formula & space group & case & expt. & functional & remark & result \\
\hline
Ba(IO$_{3}$)$_{2}$·H$_{2}$O & C2/c, no. 15 & - & formation enthalpy = -1296 kJ/mol for Ba(IO3)2(H2O) (monoclinic) & r²SCAN & - & E$_{form}$ -1.1 eV per atom \\
Gd2ZnSi3 & P63/mmc & - & - & r²SCAN & - & volume 19 Å3/atom \\
Mn3Fe2B2 & Amm2 & - & - & r²SCAN & - & E$_{form}$ -0.2 eV per atom \\
copper tantalum oxide CuTaO$_{3}$ & R$\bar{3}$c, no. 167 & - & - & r²SCAN & - & D$_{calc}$ 8.83 g/cm3; energy above the lowest-energy combination of other phases 82 meV/atom; cohesion energy 6.31 eV per atom \\
K2VH7 & P3m1 & no spin & - & r²SCAN & - & volume 15 Å3/atom \\
rubidium copper manganese oxide Rb$_{2}$CuMnO$_{4}$ & I$\bar{4}$, no. 82 & - & - & PBE & - & maximum atomic magnetic moment μ$_{max}$ 1.49 μ_B; magnetic polarization J 0.17 T; lowest energy among non-FM spin configurations, referenced to FM 8 meV per magnetic atom \\
KNb$_{2}$O$_{3}$N & Pmm2, no. 25 & - & - & HSE06 & - & theoretical smallest valence-to-conduction band separation at the same k-point 0.96 eV \\
Co3TaMo4N8 & P63/mmc & - & - & r²SCAN & - & E$_{form}$ -0.5 eV per atom \\
intermetallic Ca$_{2}$Cu$_{2}$In & P4/mbm, no. 127 & - & - & r²SCAN & - & D$_{calc}$ 4.80 g/cm3; cohesion energy 3.11 eV per atom; total DOS at the Fermi energy 0.55 per eV per atom \\
LaIrTe & P213 & - & - & PBE & - & total magnetic moment per atom 0.0 μB per atom \\
NaGeBr$_{3}$ & Cmcm, no. 63 & - & - & r2SCAN+rVV10 & - & B$_{0}$ 29 GPa \\
cesium gold germanide Cs$_{3}$AuGe$_{4}$ & Pmmn, no. 59 & - & - & HSE06 & - & theoretical smallest valence-to-conduction band separation at the same k-point 1.43 eV \\
trirutile MgSb$_{2}$O$_{6}$ & - & - & volume = 10.97 Å³/atom (diffraction) & r²SCAN & - & volume 11 Å3/atom \\
LiHCO$_{3}$ & Cc, no. 9 & - & - & HSE06 & - & theoretical band gap 7.4 eV \\
zirconium manganese silicide Zr$_{2}$MnSi$_{2}$ & P4/mbm, no. 127 & - & - & r²SCAN & - & volume 17 Å3/atom \\
Ag2TeS3 & P-1 & - & - & r2SCAN+rVV10 & - & E$_{form}$ -0.1 eV per atom \\
CsBaBr3 & Cmcm & - & CsBaBr3 (phase not stated): density = 3.8 g/cm³ (single crystal, Eu-doped) & r²SCAN & - & D$_{calc}$ 3.87 g/cm3; energy above the lowest-energy combination of other phases 38 meV/atom; cohesion energy 3.66 eV per atom \\
KMnCl2F & P4/mmm & - & - & r2SCAN+U & - & D$_{calc}$ 2.82 g/cm3; energy above the lowest-energy combination of other phases 5 meV/atom \\
Co$_{3}$Se$_{2}$S & Cmme, no. 67 & - & - & r²SCAN & the magnetic order is undecided & maximum atomic magnetic moment μ$_{max}$ 1.62 μ_B; magnetic polarization J 0.00 T; unsigned degree of spin polarisation at E$_{F}$ 0.0 % \\
UO$_{2}$(OH)$_{2}$ & Aea2, no. 41 & - & UO2(OH)2 (Pbca): volume = 12.59 Å³/atom (diffraction) & r2SCAN+rVV10 & - & volume 12 Å3/atom \\
lithium lanthanum arsenide Li$_{3}$La$_{3}$As$_{4}$ & I$\bar{4}$3d, no. 220 & - & - & r2SCAN+rVV10 & - & D$_{calc}$ 5.71 g/cm3; cohesion energy 4.16 eV per atom \\
scandium uranium fluoride ScUF$_{8}$ & P$\bar{4}$, no. 81 & - & - & r2SCAN+U & the magnetic order is undecided & maximum atomic magnetic moment μ$_{max}$ 0.86 μ_B; magnetic polarization J 0.10 T; lowest energy among non-FM spin configurations, referenced to FM 0.0 meV per magnetic atom \\
intermetallic Hf$_{2}$TiVMo$_{2}$ & P222$_{1}$, no. 17 & - & - & PBE & - & total magnetic moment per atom 0.0 μB per atom \\
LiBe(CO3)F & P31c & - & - & HSE06 & - & E$_{form}$ -2.3 eV per atom \\